First-principles data

Task: estimate the DD-r2SCANH+SOC result for Li₂Rb₂TeSe (No. 74) ([001] axis strained uniaxially by -1%).
Answer: calculated Eg 3.92 eV

Q: What does GGA-PBEsol give for InZnBa₄ (No. 123) (lattice fixed to that of Sr₄ZnIn)?
A: The average DOS within approximately ±0.2 eV of the Fermi level is 0.862 states/eV per atom, the unscreened plasma energy averaged over polarisation directions is 2.997 eV, the ωp (basal plane) is 3.534 eV, the intraband plasma frequency ωp (E ∥ c) is 1.402 eV, the directionally averaged resistivity–mean free path product is 23.72 10⁻¹⁶ Ω m² and the ρ0λ within the basal plane is 17.45 10⁻¹⁶ Ω m².

Q: What does r²SCAN give for Co₂CaSi₂ (No. 139)?
A: The bulk resistivity at room temperature is 11.5 uOhm cm.

Task: estimate the optB88-vdW result for GaLuRb₂Cl₆ (No. 148).
Answer: maximum zone-centre vibrational frequency of the computational cell 278.8 1/cm

Q: What does BEEF-vdW give for VLiTe₂ (No. 194) (+2% (0001) biaxial strain) (remark: doubtful: the result may have an error that comes from the set-up or the analysis)?
A: The minimum optical phonon frequency ω_min at the Γ point (imaginary modes negative) is -75.43 1/cm.

Task: estimate the HSE result for ordered PbS₀.₅Se₀.₅ (No. 12) ((001)-plane biaxial strain: -3%, cell clamped out of plane).
Answer: calculated lowest direct band-gap energy E_dir 0.574 eV
Experimentally, unstrained PbS0.5Se0.5 (alloy, Fm-3m) has a band gap of 0.33 eV (300 K).

Task: estimate the HSE result for Ni₂PtTi (No. 63) (remark: doubtful: it includes the strain energy of another functional's geometry).
Answer: ΔEf -0.66 eV/atom

Task: estimate the DFT-LDA result for TaHf₃CN₃ (No. 71).
Answer: calculated Eg 0.00 eV

Task: estimate the r²SCAN result for Sn₂SiGe₃ (No. 156) (remark: without LO-TO splitting).
Answer: ω_max(Γ) 357 1/cm

Task: estimate the HSE result for B2 cobalt monoaluminide (No. 221) ([110], [001] shear strain component = +1.2%).
Answer: calculated Eg 0.00 eV
In the lab, unstrained CoAl (Pm-3m) shows a band gap of 0 eV (metallic, no gap).

Task: estimate the HSE result for Mg2Hg3Zn3S8 (P3m1).
Answer: electron effective mass 0.19 m_e

Task: estimate the r²SCAN result for ZnMg₃O₂S₂ (No. 5).
Answer: maximum zone-centre vibrational frequency of the computational cell 514.8 1/cm and energy of mixing ΔE_mix (reference states: Zn₂OS and Mg₂OS, both in space group I4̄2d) -1.459 meV/atom

Task: estimate the PET-MAD-S 1.6 (machine-learned potential) result for Ga₂GeS (No. 122).
Answer: ΔEf -0.36 eV/atom

Task: estimate the DFT-LDA result for SnPb₃S₂Se₂ (No. 166).
Answer: ΔEf -0.53 eV/atom

Q: What does MACE-MPA-0 (machine-learned potential) give for HfGe (No. 63)?
A: The minimum optical phonon frequency ω_min at the Γ point (imaginary modes negative) is 72.80 1/cm.

Q: What does HSE give for Mg₂GeSiP₄ (No. 82) (lattice fixed to that of Mg₂SnSiP₄)?
A: The minimum optical phonon frequency ω_min at the Γ point (imaginary modes negative) is 131.2 1/cm.

Q: What does DFT-LDA give for SrBaSe₂O₈ (No. 164) (remark: doubtful: it includes the strain energy of another functional's geometry)?
A: The ΔEf is -1.89 eV/atom.

Task: estimate the SevenNet-0 (machine-learned potential) result for PdInNiSn2 (P3m1).
Answer: elastic stiffness c44 14.72 GPa, polycrystalline Poisson's ratio ν (Hill average) 0.448, longitudinal sound velocity vl (polycrystalline) 3.402 km s⁻¹, S-wave velocity of the polycrystalline material 1.047 km s⁻¹ and ΘD (elastic) 131.0 K

Q: What does mBEEF give for Cu₃Ir (No. 187)?
A: The atomic volume is 12.2 Å³ per atom.

Task: estimate the GGA-PBEsol result for Li2InAlSeS3 (P1) (-1.6% biaxial strain in the (001) plane) (remark: without LO-TO splitting).
Answer: ω_max(Γ) 426 1/cm

Task: estimate the HSE result for CdBe₄Te₅ (No. 119) ([001] axis strained uniaxially by +0.8%).
Answer: atomic volume 24.7 Å³ per atom

Q: What does HSE06+D3(BJ) give for MgAlBF8 (Cm)?
A: The electron effective mass is 0.62 m_e.

Q: What does GGA-PBEsol give for Nb₂Ta₂Hf₄Si₃Ge (No. 5) (remark: doubtful: it relaxed to a cell whose proportions differ from the given one's by over 8%)?
A: The ΔEf is -0.70 eV/atom.

Task: estimate the WC result for NaICl₂ (No. 15) (-1% (001) biaxial strain).
Answer: atomic volume 29.8 Å³ per atom